Computed values

r²SCANh run on B8BeCu16Ga6S32Zr (space group P-4) finished: volume = 16.2 Å³ per atom
r2SCAN run on thallium nickelate (space group Pnma) finished: volume = 10.6 Å³ per atom [experiment: TlNiO3 (P21/c): volume = 10.66 Å³/atom (diffraction)]